Simulation summary

Within r2SCAN, a V_Pt⁰ center (4-fold site) in Y2Pt3AuGa4 intermetallic (No. 115) (periodic cell with 30 atoms) is found to have a near-Fermi-level density of states (DOS, window half-width ≈ 0.4 eV) of 0.491 states/eV per atom. Within HSE06, the (010) surface of La6GeTe3S2 (C2/m) (6.4 Å film) is found to have a workfunction of 2.5 eV. Within PBEsol, a (001)-oriented surface of V3W intermetallic (No. 63) (thickness t = 6.4 Å) is found to have an E_surf of 3.0 J m⁻². SrBaPBr (No. 160) was studied in MS0 (remark: doubtful: it includes the strain energy of another functional's geometry), where its E_form equals -1.8 eV per atom. Within r2SCAN+rVV10, a (010)-oriented surface of niobium cobalt silicide Nb2CoSi2 (No. 12) (thickness t = 7.3 Å) is found to have a theoretical band gap of 0.0 eV. Within r2SCAN, a (110)-oriented surface of SrLa2 intermetallic (No. 139) (thickness t = 5.3 Å) is found to have an E_surf of 0.6 J m⁻². A (001)-oriented surface of barite (barium sulfate) (thickness t = 10.7 Å) was studied in vdW-DF3-opt2, where its E_vac − E_VBM equals 6.8 eV. Within HSE06, a V_Zn⁰ center (next to 8 La) in CaLa2Zn3 intermetallic (No. 123) (24-atom cell, chemical potentials of the pure elements) (remark: doubtful: it includes the strain energy of another functional's geometry) is found to have an energy of formation of 1.1 eV. MgZr2ScRu2 (I4mm) was studied in rMS-RPBEl (remark: doubtful: it includes the strain energy of another functional's geometry), where its excess enthalpy over a mechanical mixture of P4/mmm MgSc3Ru2 and P4/mmm MgZr3Ru2 equals -8.773 meV atom⁻¹. MgHN (No. 40) was studied in mBEEF, where its volume equals 10 Å³/atom. Experiment gives MgHN (P6/m) a volume of 11.87 Å³/atom (300 K, diffraction). Ni2Ge3O8 (No. 12) was studied in LDA, where its net magnetic moment μ equals 0.3 μB per atom. Within HSE06, a V_Ti⁰ center (site 2 of 2) in titanium niobium molybdenum carbide Ti6NbMoC4 (No. 160) (24-atom cell, chemical potentials of the pure elements) (remark: doubtful: it includes the strain energy of another functional's geometry) is found to have an energy of formation of 4.3 eV. Within PET-MAD-S 1.6 (machine-learned potential), a V_P⁰ center in Y3PBi2 (No. 164) (24-atom cell, chemical potentials of the pure elements) is found to have an energy of formation of 4.2 eV. Within TM, barium titanate(001) (No. 15) (thickness t = 5.9 Å) (remark: doubtful: it includes the strain energy of another functional's geometry) is found to have an E_surf of 0.6 J m⁻². Within HSE06, Chevrel-phase Mo6NaSe8 is found to have a near-Fermi-level density of states (DOS, window half-width ≈ 0.4 eV) of 0.348 states/eV per atom. A V_N⁰ center (site 3 of 4) in Al3N2As (No. 156) (periodic cell with 36 atoms) was studied in mBEEF, where its near-Fermi-level density of states (DOS, window half-width ≈ 0.4 eV) equals 0.167 states/eV per atom.